Crystal & Symmetry & System & Functional & Calculated E$_{gap}$ [eV] & measured \\
\hline
Tl2ZrSe3 & P21/m & - & hybrid DFT (HSE06) & 0.84 & - \\
Bi$_{2}$Ca$_{3}$I$_{6}$ & R$\bar{3}$m & - & hybrid DFT (HSE06) & 1.13 & - \\
Bi$_{2}$Se$_{3}$ & R$\bar{3}$c & - & DFT (r2SCAN) & 0.90 & Bi2Se3 (trigonal layered, R-3m): band gap 0.2 eV (optical measurement) \\
Pt4Sn7Sb6 & R3 & - & DFT (PBE) & 0.00 & - \\
BiCaCu & P6$_{3}$/mmc & treated as non-magnetic & r2SCAN+rVV10 & 0.00 & - \\
LaLuO$_{3}$ & Cmcm & - & hybrid DFT (HSE06) & 3.65 & LaLuO3 (Pnma): optical gap 5.6 eV (at an unstated temperature, on a single crystal) \\
Cs2CdTiTe4 & I-42m & - & hybrid DFT (HSE06) & 2.24 & - \\
MnAl2Te4 & I-42m & - & r2SCAN+rVV10 & 1.40 & - \\
SSeTh & P2$_{1}$/m & - & hybrid DFT (HSE06) & 1.20 & - \\
La2OSe2 & P-3m1 & - & hybrid DFT (HSE06) & 2.59 & - \\
BiAl4Se5 & Amm2 & - & hybrid DFT (HSE06) & 1.77 & - \\
F$_{4}$NiSn & Fdd2 & - & r2SCAN+U & 3.19 & - \\
Ir$_{3}$RhS$_{6}$ & Pc & - & DFT (r2SCAN) & 0.66 & - \\
Ba2Si2O5Cl2 & R32 & - & hybrid DFT (HSE06) & 6.42 & - \\
La$_{4}$N$_{4}$OSr & Immm & - & hybrid DFT (HSE06) & 1.55 & - \\
LiNa$_{5}$O$_{7}$Si$_{2}$ & P1 & - & DFT (r2SCAN) & 4.35 & - \\